SiGe [Cm], (010) surface, 3.9 Å film, hydrogen-capped by GGA-PBEsol -> E_surf with the bulk solid and H2 molecules as reference states 0.254 J/m²
2H-SiC [P63mc], Al substituting for Si, 1 in 18 by SevenNet-0 (machine-learned potential) -> energy of substitution 0.7 eV
Ge5Si3 [Cm], neutral Si-on-Ge antisite (site 4 of 10), 32-atom cell, Ge-rich by PET-OMat-S (machine-learned potential) -> E_f 0.0 eV
Zn2TeSe [P-4m2] by revPBE+D3(BJ) -> calculated widest gap in the density of states around EF 1.107 eV, calculated E_gap (HOMO-LUMO) 1.107 eV; vs experimental value: ZnSe0.5Te0.5 (alloy, F-43m): band gap = 2.12 eV
Mo6C5 [C2/m], (110) face, 13.2 Å film by r²SCAN+SOC -> N(E) within ~0.2 eV of EF 0.402 states/eV per atom
HfSSe, 2D form by LDA -> conduction-band effective mass 0.30 m₀
YbTlSSe [R3m] by PET-OMat-S (machine-learned potential) (remark: doubtful: it relaxed to a cell whose proportions differ from the given one's by over 8%) -> elastic tensor component C44 22.95 GPa, polycrystalline Poisson's ratio ν (Hill average) 0.250, longitudinal wave speed cL in a polycrystal 3.157 km/s, transverse sound velocity vt of the polycrystalline aggregate 1.822 km/s, Debye temperature ΘD from the average sound velocity 200.2 K
B20 nickel monosilicide [P2_13] by GGA-PBEsol -> atomic volume 11 Å³ per atom; vs experimental value: NiSi (Pnma): volume = 12.09 Å³/atom (diffraction)
Nb2TiMoS8 [Pm] by GFN1-xTB (tight binding) -> atomic volume 17 Å³ per atom
α-quartz silicon dioxide [P3_221], H incorporated on the O sublattice (H_O), 1 in 18 by HSE06@PBE -> calculated widest gap in the density of states around EF 3.499 eV, calculated E_gap (HOMO-LUMO) 2.841 eV, total spin magnetic moment of the cell 1 Bohr magnetons, maximum local spin moment 0.285 Bohr magnetons; vs experimental value: SiO2 (P3221): optical gap = 8.5 eV (the onset of absorption, not the exciton's peak, at 80 K, by optical absorption, on a single crystal)
PbSi2Ge3 [P3m1] by r²SCAN -> N(E) within ~0.4 eV of EF 0.138 states/eV per atom
ordered Cd0.5Hg0.5Se0.5Te0.5 [R3m] by GGA-PBE (remark: doubtful: it includes the strain energy of another functional's geometry) -> formation energy -0.3 eV/atom
antimony sulfide [C2/m], 2D form, 1 layer by RPBE+D3 -> ionization energy 5.9 eV
ordered Ga0.2Al0.8As [Imm2], neutral As-on-Al antisite (As_Al) (site 2 of 2), 30-atom cell, from the pure elements by r²SCAN (remark: doubtful: it includes the strain energy of another functional's geometry) -> E_f 2.5 eV
Ga3Al3NP5 [Cm], neutral P-on-Ga antisite (P_Ga) (next to 2 N and 2 P), 36-atom cell by HSE06@PBE -> calculated widest gap in the density of states around EF 1.129 eV, calculated E_gap (HOMO-LUMO) 1.129 eV
ordered Zr0.25Ti0.75GeSi [C222] by r²SCAN -> atomic volume 16 Å³ per atom
ordered In0.5Al0.5N [Pna2_1] by PET-MAD-S 1.6 (machine-learned potential) -> atomic volume 13 Å³ per atom
Cu3Pt [Pm-3m], (111) face, 6.4 Å film by GGA-PBEsol (remark: doubtful: the k-mesh, or the interpolation on it, may be too coarse) -> WF 5.3 eV
SnGeSb2Se2Te3 [Cm], (010) surface, 5.9 Å film by rev-vdW-DF2 -> calculated electronic band gap 0.8 eV
rocksalt calcium selenide [Fm-3m], (001) face, 14.7 Å film by HSE06@PBE -> conduction band minimum below the vacuum level 2.0 eV; vs experimental value: CaSe (Fm-3m): electron affinity = 2.32 eV (temperature dependence of conductivity and thermionic emission)
TiVSiGe [Pmm2], In incorporated on the Si sublattice (In_Si), 25% In by GGA-PBEsol -> N(E) within ~0.4 eV of EF 0.775 states/eV per atom
ordered BiSbS1.5Te1.5, neutral Te-site vacancy (V_Te) (site 1 of 3) in a sheet, 20-atom cell by optB88-vdW (remark: doubtful) -> conduction band minimum below the vacuum level 5.6 eV
LaTaN2O [Fmmm], Si incorporated on the N sublattice (Si_N) (6-fold site), 1 in 12 by GGA-PBEsol -> energy of substitution 5.9 eV
indium monotelluride [P-6m2], 2D form, 1 layer by LDA -> conduction band minimum below the vacuum level 3.8 eV